Benchmark for K2MnSe2 (Ibam)

Volume. Calculations give 30.05 Å³/atom with r2SCAN, 30.8 Å³/atom with HSE06, 30.36 Å³/atom with PBE and 29.34 Å³/atom with r2SCAN+rVV10. In the lab it is 30.44 Å³/atom (diffraction).